DFT results

crystal & space group & measured & theory & remark & result \\
\hline
AgSnCl7 & C2/m & - & r2SCAN+rVV10 & - & ρ 3.44 g/cm^3; decomposition energy ΔE$_d$ (compound minus competing phases) 50 meV/atom; energy of cohesion 2.58 eV atom⁻¹ \\
Rb2BiCuCl6 & I4/m & - & HSEsol & - & net magnetization 0.00 μ_B/atom \\
Ca$_2$FeO$_3$Cl & P4/nmm & volume 14.44 Å³/atom (diffraction) & DFT-PBE & - & average volume per atom 15.1 A^3/atom \\
HfCuSi & Pnma & - & DFT-r2SCAN & - & net magnetization 0.00 μ_B/atom \\
Cs$_2$AgPdCl$_5$ & P4/mmm & - & DFT-r2SCAN & - & net magnetization 0.00 μ_B/atom \\
Sr$_2$ScUO$_6$ & Fm$\bar{3}$m & - & r2SCAN+U & - & calculated VBM–CBM gap 2.84 eV \\
MgAl$_2$GeO$_6$ & R3 & - & DFT-r2SCAN & - & ρ 4.54 g/cm^3 \\
Cs2Zn2W3O12 & R3 & - & DFT-r2SCAN & - & ρ 5.59 g/cm^3; energy of cohesion 5.46 eV atom⁻¹ \\
iron tetrafluoride (FeF$_4$) & P2$_1$/c & - & DFT-r2SCAN & - & formation energy per atom -2.19 eV atom⁻¹ \\
NaFeIr$_2$O$_8$ & C2/c & - & r2SCAN+U & - & maximum local moment m$_{max}$ 3.83 μ_B; magnetization 0.00 T; magnetic energy difference ΔE = E$_{other}$ − E$_{FM}$ (lowest-energy other order) -70 meV per magnetic atom \\
Li$_2$FeO$_4$ & Fddd & - & r2SCAN+U & - & ρ 2.94 g/cm^3; decomposition energy ΔE$_d$ (compound minus competing phases) 244 meV/atom \\
LiLaSi$_2$S$_6$ & P1 & - & DFT-r2SCAN & - & ρ 2.87 g/cm^3; decomposition energy ΔE$_d$ (compound minus competing phases) 77 meV/atom; energy of cohesion 4.56 eV atom⁻¹ \\
RbYCdTe$_3$ & Cmcm & - & r2SCAN+rVV10 & - & net magnetization 0.00 μ_B/atom \\
IrTeBr & Pmmn & - & optB86b-vdW & - & formation energy per atom -0.20 eV atom⁻¹ \\
Pb2Pt5O12 & R-3 & - & r2SCAN+rVV10 & - & calculated min. direct gap 0.41 eV \\
potassium tetrachloropalladate (K$_2$PdCl$_4$) & P4/mmm & density 2.67 g/cm³ (flotation) & r2SCAN+rVV10 & - & ρ 2.76 g/cm^3; decomposition energy ΔE$_d$ (compound minus competing phases) -47 meV/atom; energy of cohesion 3.31 eV atom⁻¹ \\
Sc$_2$Ti$_2$B$_5$C & P$\bar{3}$m1 & - & DFT-r2SCAN & - & formation energy per atom -0.93 eV atom⁻¹ \\
CuCd$_2$(PO$_4$)$_2$ & P$\bar{1}$ & - & DFT-r2SCAN & - & maximum local moment m$_{max}$ 0.70 μ_B; magnetization 0.00 T; magnetic energy difference ΔE = E$_{other}$ − E$_{FM}$ (lowest-energy other order) -1 meV per magnetic atom \\
Np$_2$Pd$_2$In & P4/mbm & - & DFT-PBE & - & ρ 11.77 g/cm^3; decomposition energy ΔE$_d$ (compound minus competing phases) 119 meV/atom; energy of cohesion 4.23 eV atom⁻¹; density of states at the Fermi level 1.95 per eV per atom \\
KMgInSb2 & I-4m2 & - & DD-RSH-CAM with spin-orbit coupling & - & calculated energy by which the lowest direct gap exceeds the band gap with the DD-RSH-CAM functional 0.07 eV \\
CsInTe2 & I4/mcm & - & DFT-PBE & - & ρ 4.98 g/cm^3; energy of cohesion 2.70 eV atom⁻¹ \\
NaSrTiRuO6 & I-4 & - & r2SCAN+rVV10 & - & average volume per atom 11.4 A^3/atom \\
K$_3$U$_4$O$_{12}$ & P4mm & - & DFT-r2SCAN & - & calculated min. direct gap 0.16 eV \\
K$_3$Li$_2$Be$_6$F$_{17}$ & R$\bar{3}$ & - & r2SCAN+rVV10 & - & ρ 2.28 g/cm^3; decomposition energy ΔE$_d$ (compound minus competing phases) 57 meV/atom; energy of cohesion 4.95 eV atom⁻¹ \\
Ca$_3$Ti$_2$N$_6$ & C2/m & - & DFT-r2SCAN & - & average volume per atom 13.7 A^3/atom \\
chromium sesquisulfide (Cr$_2$S$_3$) & Pbcn & Cr2S3 (β, R-3): ordered moment 1.72 μB (for Cr, 4.2 K, Cr I site) & DFT-PBE & - & maximum local moment m$_{max}$ 2.70 μ_B; magnetization 0.85 T; magnetic energy difference ΔE = E$_{other}$ − E$_{FM}$ (lowest-energy other order) 2 meV per magnetic atom \\
TiClF$_3$ & C2/m & - & r2SCAN+rVV10 & - & formation energy per atom -3.21 eV atom⁻¹ \\
Ca2PN3 & Cmc21 & - & DFT-r2SCAN & - & average volume per atom 13.8 A^3/atom \\
LaZnSi & I41md & - & DFT-PBE & - & average volume per atom 22.6 A^3/atom \\
magnesium molybdate (MgMoO$_4$) & Imm2 & - & DFT-PBE & - & net magnetization 0.00 μ_B/atom \\
Al$_5$CrO$_6$(OH)$_6$ & P2$_1$/m & - & r2SCAN+U & the magnetic order is undecided & maximum local moment m$_{max}$ 2.41 μ_B; magnetization 0.00 T; magnetic energy difference ΔE = E$_{other}$ − E$_{FM}$ (lowest-energy other order) -1 meV per magnetic atom \\
Na$_3$Mn$_2$Cl$_8$ & C2/c & - & DFT-HSE06 & - & calculated min. direct gap 1.39 eV; ρ 2.40 g/cm^3 \\